DFT results

Compound  Space group  Case  Theory  Remark  Result  measured
CdSnSiGeO7  P1  +2.4% uniaxial strain along [010]  mBJ  doubtful  harmonic average of the effective mass of holes over crystal directions 2.362 m0  -
NiFe  R-3m  -  PBE  -  D(E) averaged from about 0.2 eV below to about 0.2 eV above EF 0.909 states/eV per atom; average vF 3.432 10⁵ m/s; spin polarisation near the Fermi level -62.39 %; maximum site-projected spin moment 2.551 Bohr magnetons  NiFe (alloy, Fm-3m): ordered moment 2.6 μB (for Fe, neutron diffuse scattering)
ordered Hf0.5Zr0.5O2  P-421m  -  PBE  -  density ρ 7.167 g/cm³; nearest-neighbor distance averaged over all atoms 2.098 Å; cell length a 4.880 Å; cell parameter along the c axis 6.492 Å; mean bond length between the Zr site and its 6 nearest neighbours 2.117 Å  -
cubic PbTiO3  Pm-3m  -  optB88-vdW  -  polycrystalline shear modulus in the Voigt-Reuss-Hill approximation 95.20 GPa; VRH-averaged elastic modulus E 242.1 GPa; stiffness matrix element C11 288.4 GPa; stiffness matrix element C12 120.6 GPa; stiffness matrix element C44 103.6 GPa  C11 234 GPa (cubic paraelectric, 783 K), C44 62 GPa (cubic paraelectric, 783 K); PbTiO3 (P4mm): Young's modulus 81 GPa (298 K)
ordered W0.5Mo0.5O3  Cmcm  biaxial ε∥ = -4.5%, (001) plane  SevenNet-l3i5 (machine-learned potential)  -  elastic strain energy 76.08 meV/atom; avg. in-plane stress (+ = tension) -21.03 GPa  -
Rh (elemental rhodium)  -  -  GFN1-xTB (tight binding)  -  average volume per atom 14 Å3/atom  volume 13.75 Å³/atom (diffraction)
Ga2CS  P3m1  biaxial ε∥ = +3%, (0001) plane  PBE  -  cell parameter along the c axis 6.157 Å; density ρ 4.308 g/cm³; ε⊥ (normal to the (0001) plane) -1.292 %  -
ZnAs (zinc monoarsenide)  Pbca  ε_[010] = -1.2%, uniaxial  PET-OMat-S (machine-learned potential)  -  elastic strain energy 0.815 meV/atom; σ (uniaxial, tension positive) -1.048 GPa  -
ordered Ge1.5Si1.5N4  P-6  ε_[11-20] = -3%, uniaxial  PET-MAD-S 1.6+D3(BJ) (machine-learned potential)  -  average volume per atom 11 Å3/atom  -
Cd2OTe  P3m1  -  PBE  -  computed band gap 0.0 eV  -
AgAl  R-3m  -  SevenNet-0 (machine-learned potential)  -  formation energy -0.1 eV per atom  -
WRuO4  P-6m2  -  PBE+D3(BJ)  -  formation energy -1.1 eV per atom  -
ordered MgSe0.25Te0.75  P3m1  biaxial ε∥ = -0.5%, (0001) plane  LDA  -  cell length a 4.411 Å; cell parameter along the c axis 14.46 Å; density ρ 3.811 g/cm³; nearest-neighbor distance averaged over all atoms 2.672 Å; shortest Se nearest-neighbour distance 2.543 Å; longest Se bond length in the first coordination shell 2.626 Å  -
V3Mn3Sn2  P-6m2  -  PET-OMat-S (machine-learned potential)  -  polycrystalline shear modulus in the Voigt-Reuss-Hill approximation 52.55 GPa; VRH-averaged elastic modulus E 135.2 GPa; stiffness matrix element C11 162.0 GPa; stiffness matrix element C12 77.37 GPa; stiffness matrix element C13 61.16 GPa; stiffness matrix element C33 232.2 GPa  -
CrB-type calcium monosilicide  -  -  PET-MAD-S 1.6 (machine-learned potential)  -  average volume per atom 24 Å3/atom  volume 24.22 Å³/atom (diffraction)
ordered W0.5Mo0.5SSe  Pm  ε_[100] = +3%, uniaxial  GFN1-xTB (tight binding)  -  average volume per atom 18 Å3/atom  -
ordered Ge0.5Si0.5C  R3m  at 3 gigapascals  PET-OMAD-S+D3(BJ) (machine-learned potential)  -  average volume per atom 11 Å3/atom  -
AgIn  P-6m2  [11-20] axis strained by +2%, remaining dimensions unchanged  LDA  -  D(E) averaged from about 0.2 eV below to about 0.2 eV above EF 0.287 states/eV per atom; elastic strain energy 2.345 meV/atom; σ (uniaxial, tension positive) 1.877 GPa  -
Nd2Fe14Ga3C2  C2/m  -  PBE  -  average volume per atom 13 Å3/atom  -
TaVO5  P2/m  at 10 gigapascals  MACE-MPA-0 (machine-learned potential)  -  average volume per atom 12 Å3/atom  TaVO5 (Pnma) at ambient pressure: volume 16.19 Å³/atom (diffraction)
Fe2PtNi  I4/mmm  -  LDA  -  net magnetization 1.6 μ_B/atom  -
TlPbI2Br  P4/mmm  -  MACE-MPA-0 (machine-learned potential)  -  K0 19 GPa  -
NbMo3S8  Pmm2  +2.4% biaxial strain in the (010) plane  r2SCAN+D3(BJ)  -  D(E) averaged from about 0.4 eV below to about 0.4 eV above EF 0.214 states/eV per atom; elastic strain energy 16.66 meV/atom; avg. in-plane stress (+ = tension) 6.154 GPa  -
K2Br3  R-3c  -  PBEsol  -  D(E) averaged from about 0.2 eV below to about 0.2 eV above EF 1.058 states/eV per atom  -